First-principles data

GaAl in R-3m, (10-10) surface, 10.1 Å film / optB86b-vdW / calculated band-gap energy 0.0 eV
HfTaNb2N4 in P3m1, C substituting for N (next to 3 Hf and 3 Nb), 1 in 16 / DFT-PBEsol / a 2.994 Å / c-axis lattice parameter 11.00 Å / avg. dopant–NN distance (6 neighbors) 2.197 Å / lattice volume change on a per-atom basis 0.355 %
TiFeH2 in Cmmm / DFT-PBEsol (remark: doubtful) / a 6.039 Å / length of lattice vector b 6.917 Å / c-axis lattice parameter 2.756 Å
NaAgP4Bi2Se12 in P1 / DFT-PBE / E_form -0.3 eV per atom
RuIr in P4/mmm, (110) face, film 11.4 angstroms in thickness / DFT-PBEsol / E_vac − EF 5.4 eV
CoSe in P4/nmm, nanosheet, thickness of 3 layers / PBE+D3(BJ) / E_vac − EF 4.3 eV
ordered CuIn0.5Al0.5O2 in R-3m, Zn substitutional on Al, site fraction 1/4 / DFT (r2SCAN) / energy of substitution 4.2 eV
In3PAsSb in P3m1 / DFT-PBEsol / E_form -0.1 eV per atom
CuPt-ordered In0.5Ga0.5Sb, (11-20) face, film 9.1 angstroms in thickness / DFT-PBE / IP 4.6 eV
ZrVSe4 in Pc, (010) face, film 6.3 angstroms in thickness / DFT (r2SCAN) (remark: doubtful: it includes the strain energy of another functional's geometry) / surface energy 0.6 J/m2
Mg3CTe in Pm-3m / revPBE / calculated largest gap near EF 0.801 eV / calculated energy of the lowest unoccupied state relative to the highest occupied state 0.801 eV
α-Ge3N4, neutral missing N atom (site 3 of 4), 28-atom simulation cell / PBE+D3(BJ) / calculated energy of the lowest unoccupied state relative to the highest occupied state 0.000 eV
γ-Fe2SiO4 in Fd-3m / DFT (LDA) / V/N 9 Å^3/atom; vs observed: volume = 9.98 Å³/atom (293 K, diffraction)
InGa3P4 in R3m, As substituting for P (site 1 of 4), 1 in 16 / DFT-PBEsol (remark: doubtful) / energy of substitution 0.3 eV
α-quartz SiO2 in P3221, (0001) surface, 7.4 Å film / SevenNet-0 (machine-learned potential) / surface energy 2.2 J/m2; vs observed: SiO2 (quartz, P3121): mean surface energy = 0.78 J/m² (powder)
SrCd2P2 in P-3m1 / WC / calculated smallest direct gap 0.580 eV; vs observed: band gap = 1.29 eV (a direct gap, at 298 K, by photoluminescence, on a powder)
Sn3Si4Ge7 in Cm / MACE-MPA-0 (machine-learned potential) / B0 61 GPa
zinc-blende Sn0.5Ge0.5, (110) face, H-capped slab of thickness 4.4 Å / DFT-PBE / IP 4.9 eV
TlGaTe2 in I4/mcm / BLYP / B0 20 GPa
rock-salt LiI, (001) face, film 5.9 angstroms in thickness / LAK / calculated smallest direct gap 5.248 eV; vs observed: bulk LiI (rock salt, Fm-3m): band gap = 6.1 eV (mostly low-temperature values)
Co3Cu in P-6m2, Ni substitutional on Co (next to 12 Co), 16.7% Ni doping / DFT (r2SCAN) / DOS near EF (about ±0.4 eV) 0.845 states/eV per atom / electron spin polarization in an energy window around EF -66.89 % / total spin moment per cell 9.679 μB / maximum local spin moment 1.957 μB
Ag2GeO3 in Pmmn, (100) face, film 6.1 angstroms in thickness / DFT-PBE / IP 5.3 eV
GeBiSbSe4 in R3m, neutral Sb vacancy, 28-atom cell, from the pure elements / rev-vdW-DF2 / formation energy E_f 1.6 eV
PdTa2TeS2Se3, sheet / DFT-PBE / E_form -0.7 eV per atom
RbInTe2 in I4/mcm, (101) face, film 5.6 angstroms in thickness / DFT-PBEsol / surface energy 0.1 J/m2
ThRu2Ge2 in I4/mmm, As substituting for Ge, 1 in 10 / DFT (r2SCAN) / energy of substitution -0.4 eV
CdCl2 in Pnnm, (001) face, film 9.7 angstroms in thickness / DFT (r2SCAN) / surface energy 0.4 J/m2
In2GaP2Sb in P3m1, (11-20) face, film 8.5 angstroms in thickness / DFT (r2SCAN) / calculated smallest direct gap 1.175 eV
Ge3C in P-4m2 / DFT (r2SCAN) / polycrystalline transverse sound velocity 3.708 km/s / Debye temperature from elastic constants 474.9 K
2H-WS2, nanosheet, thickness of 3 layers / rev-vdW-DF2 / calculated band-gap energy 1.2 eV; vs observed: WS2 (2H monolayer, P63/mmc): optical gap = 2.02 eV (monolayer, film, 80 K, photoluminescence)
ordered Mg0.5Zn0.5SiO3 in R3 / DFT-PBE / modulus of rigidity (Hill average) 94.46 GPa / aggregate Young's modulus Y (VRH) 241.9 GPa / elastic constant C11 410.3 GPa / elastic constant C12 142.2 GPa / elastic constant C13 71.15 GPa / elastic constant C33 301.9 GPa
NaBiS2 in Fdd2 / HSE06@PBE / calculated smallest direct gap 1.305 eV; vs observed: NaBiS2 (alloy, Fm-3m): band gap = 1.4 eV (nanostructure, optical absorption)